First-principles data

We ran DFT-r2SCAN on trigonal TaW$_{2}$Mo$_{2}$C$_{5}$ (space group P3m1) (sheared by +4.5% between the [1$\bar{1}$00] and [0001] axes) and found that its N(E) within ~0.2 eV of E$_{F}$ is 0.268 states/eV per atom. When orthorhombic CrMoN$_{2}$ (space group Pmm2) is calculated with r²SCAN+rVV10, the cell volume per atom is 9 Å^3/atom. We ran DFT (LDA) on wurtzite AlSb (space group P6$_{3}$mc) (-0.75% biaxial strain parallel to (10$\bar{1}$0)) and found that its minimum optical phonon frequency ω$_{min}$ at the Γ point (imaginary modes negative) is 46.23 cm⁻¹. We ran DFT (LDA) on WMoS3Se (space group Cm) (+3% biaxial strain in the (100) plane, other dimensions held) and found that its calculated energy gap is 0.3 eV. When monoclinic Tl$_{2}$Y$_{2}$S$_{3}$O (space group Pm) is calculated with DFT-PBE, the calculated energy gap is 1.4 eV. We ran DFT-PBE on rhombohedral LaGaO$_{3}$ (relaxed from R3c) and found that its cell volume per atom is 12 Å^3/atom. As measured, LaGaO3 (R-3c) has a volume of 11.91 Å³/atom (diffraction). We ran PBE+rVV10L on cubic Mn$_{3}$Ge (space group Pm$\bar{3}$m) (remark: doubtful) and found that its largest atomic spin magnetic moment is 1.702 μB. Experimentally, Mn3Ge (Pm-3m) has an ordered moment of 0.87 μB (powder, for Mn, saturation magnetisation per Mn). When hexagonal TiSiC$_{2}$ (space group P6$_{3}$mc) (+1.5% biaxial strain parallel to (0001)) is calculated with DFT-PBEsol (remark: without LO-TO splitting), the highest-frequency Γ mode without LO–TO splitting is 787 cm⁻¹. When MgZnO2 (space group P3m1) (-4.5% biaxial strain in the (0001) plane, other dimensions held) is calculated with DFT-PBE, the E$_{strain}$ is 50.65 meV per atom and the direction-averaged in-plane stress σ$_{ip}$ (positive for tension) is -15.89 GPa. When a freestanding sheet of TiSnS$_{4}$ (biaxial strain ε$_{∥}$ = +1.5%) is calculated with MACE-MPA-0 (machine-learned potential), the minimum optical phonon frequency ω$_{min}$ at the Γ point (imaginary modes negative) is -141.0 cm⁻¹. When hexagonal WHfS$_{2}$Te$_{2}$ (space group P$\bar{6}$m2) (-2% biaxial strain parallel to (0001)) is calculated with rev-vdW-DF2, the N(E) within ~0.2 eV of E$_{F}$ is 0.540 states/eV per atom and the E$_{strain}$ is 11.42 meV per atom. We ran GW (G0W0@PBE) on hexagonal WSeTe (space group P6$_{3}$mc) (under uniaxial strain of +1% in the [11$\bar{2}$0] direction) and found that its calculated energy gap is 1.0 eV. We ran DFT-PBEsol on rhombohedral Fe$_{2}$TeSe (space group R$\bar{3}$m) (remark: doubtful) and found that its N(E) within ~0.2 eV of E$_{F}$ is 1.152 states/eV per atom and its Fermi velocity averaged over the Fermi surface is 2.339 10⁵ m/s. We ran DFT-PBEsol on tetragonal BaTiO$_{3}$ and found that its cell volume per atom is 13 Å^3/atom. In the lab, it shows a volume of 12.81 Å³/atom (298 K, diffraction). We ran revPBE+D3(BJ) on cubic MgZnIn$_{4}$O$_{8}$ (space group F$\bar{4}$3m) and found that its calculated energy gap is 1.5 eV. We ran PET-MAD-S 1.6 (machine-learned potential) on BaSrGa8 (space group C2/m) and found that its incompressibility is 50 GPa. We ran LAK on orthorhombic TiW$_{2}$NbC$_{4}$ (space group Pmm2) (under an applied pressure of 10 GPa) and found that its N(E) within ~0.2 eV of E$_{F}$ is 0.507 states/eV per atom. We ran DFT-PBE on orthorhombic AuI$_{2}$Cl (space group Cmcm) (under an applied pressure of 1.5 GPa) (remark: doubtful: the gap is so narrow that the bands may be crossed or inverted) and found that its calculated direct band gap is 0.187 eV. When rhombohedral B$_{5}$P$_{3}$As$_{2}$ (space group R3m) (+3% (0001) biaxial strain, out-of-plane dimension fixed) is calculated with DFT-r2SCAN, the calculated energy gap is 1.3 eV. When cubic SrTiO3 (space group Pm-3m) is calculated with DFT-r2SCAN, the cell volume per atom is 12 Å^3/atom. As measured, SrTiO3 (Pm-3m) has a volume of 11.85 Å³/atom (diffraction). We ran DFT-PBEsol on willemite-II Si$_{3}$N$_{4}$ (space group I$\bar{4}$3d) (+2% biaxial strain parallel to (001)) and found that its calculated density is 3.399 g/cm³, its avg. NN distance r$_{NN}$ is 1.757 Å, its shortest bond length from N to its first coordination sphere is 1.756 Å, its maximum first-shell N–neighbour separation r$_{max}$ is 1.763 Å and its lattice strain perpendicular to the (001) planes is -2.124 %. In the lab, unstrained Si3N4 (phase not stated) shows a density of 3.184 g/cm³. We ran PBE+D3(BJ) on rhombohedral Ca$_{2}$O (space group R$\bar{3}$m) and found that its calculated density is 2.535 g/cm³, its avg. NN distance r$_{NN}$ is 2.452 Å, its a is 3.516 Å, its unit-cell edge length c is 17.65 Å and its mean O-site bond distance (CN = 6) is 2.452 Å. When rock-salt CdTe is calculated with DFT-PBE (remark: without LO-TO splitting), the highest-frequency Γ mode without LO–TO splitting is 71 cm⁻¹. Experimentally, CdTe (F-43m) has a highest zone-centre phonon of 141 cm⁻¹ (Raman scattering). We ran PET-OMat-S (machine-learned potential) on trigonal CdZnSeTe (space group P3m1) (+1% biaxial strain parallel to (0001)) and found that its cell volume per atom is 30 Å^3/atom.